We ran r²SCAN on Au4 Rb3 [Ia-3d] and found that its mass per unit volume is 7.53 g/cm3, its energy relative to the most stable decomposition products is 83 meV/atom, its E<sub>coh</sub> is 2.53 eV per atom and its total DOS at the Fermi energy is 0.27 per eV per atom.
As measured, CdP2 (P43212) has a refractive index of 3.422 (single crystal, at 632.8 nm, in the basal plane, 293 K). When β-CdP<sub>2</sub> is calculated with r2SCAN, of the electrons alone, at long wavelengths, the n is 2.985 and the linear birefringence is 0.097.
We ran r²SCAN on SrMgAu [Pnma] and found that its photon-energy span of the optically clear window above the lowest-lying plasmon mode is 0.00 eV, its hyperbolic window width ΔE is 0.00 eV, its C*<sub>ab</sub> is 2, its L* colour parameter is 85, its colour coordinate a* is 2 and its yellowness (b*) is -2.
When F3 Mg3 N1 [Pm-3m] is calculated with r2SCAN+rVV10, the net magnetization is 0.00 μB per atom.
When O2 Rb1 Sb1 [C2/c] is calculated with HSE, the formation energy is -1.48 eV per atom.
We ran r2SCAN+rVV10 on O3 Ti2 Zr1 [P-62m] and found that its Ti quadrupolar asymmetry parameter η<sub>Q</sub> is 0.00 and its magnitude of the ⁴⁹Ti quadrupolar coupling eQV_zz/h is 11.68 MHz.
In the lab, O2 Te1 (P41212) shows a band gap of 3.58 eV (powder, 295 K, diffuse reflectance). We ran PBE0 on O2 Te1 [Fdd2] and found that its calculated electronic band gap is 5.23 eV.
When Cl2 I4 Mg1 Zr2 [P-3m1] is calculated with r2SCAN+rVV10, the formation energy is -1.42 eV per atom.
We ran r²SCAN on Al1 Mg1 Rh2 [Fm-3m] and found that its mass per unit volume is 7.75 g/cm3, its energy relative to the most stable decomposition products is -15 meV/atom, its E<sub>coh</sub> is 4.94 eV per atom and its total DOS at the Fermi energy is 0.27 per eV per atom.
When Cl1 Cs1 Hg1 [P4/nmm] is calculated with HSE, the formation energy is -1.26 eV per atom.
When C2 N2 S2 Sr1 [C2/c] is calculated with r²SCAN (remark: without LO-TO splitting), the ω<sub>max</sub>(Γ) is 2091 cm^-1.
We ran r2SCAN+rVV10 on H5 La2 [P4/mmm] and found that its transport spin polarization (negative if minority spins dominate) is 0.0 %, its r.m.s. velocity on the Fermi surface is 4.06 10⁵ m/s, its smallest principal value of the plasma frequency tensor is 1.54 eV, its resistivity scaling figure of merit ρ<sub>0</sub> × λ is 33.0 10⁻¹⁶ Ω m², its ρλ figure of merit along the optimum axis is 25.6 10⁻¹⁶ Ω m² and its resistivity times electron mean free path along the axis where the product is largest is 79.9 10⁻¹⁶ Ω m².
When Ge1 Li2 O4 Sr1 [Pmn2<sub>1</sub>] is calculated with r²SCAN, the shear elastic modulus is 39.3 GPa and the elastic modulus (E) is 102 GPa.
As measured, TiPdGe (P-62m) has a volume of 15.52 Å³/atom (293 K, diffraction). We ran r2SCAN+rVV10 on half-Heusler TiPdGe and found that its atomic volume is 17.1 Å3/atom.
We ran GGA-PBEsol on Cd1 La1 [Pmma] and found that its formation energy is -0.32 eV per atom.
When AlB2-type ScB<sub>2</sub> [P6/mmm] is calculated with GGA-PBEsol, the lowest principal resistivity ρ<sub>min</sub> at room temperature (phonon scattering only) is 7.30 micro-ohm cm, the ρ<sub>max</sub>/ρ<sub>min</sub> over crystal directions is 1.17, the phonon-limited electrical resistivity at 77 K from the Ziman formula is 0.18 micro-ohm cm, the phonon-limited (1/ρ)(dρ/dT) at room temperature is 0.56 % per K, the electron momentum relaxation time at room temperature (Drude model) is 19.9 fs and the plasma frequency (PBEsol) is 5.67 eV.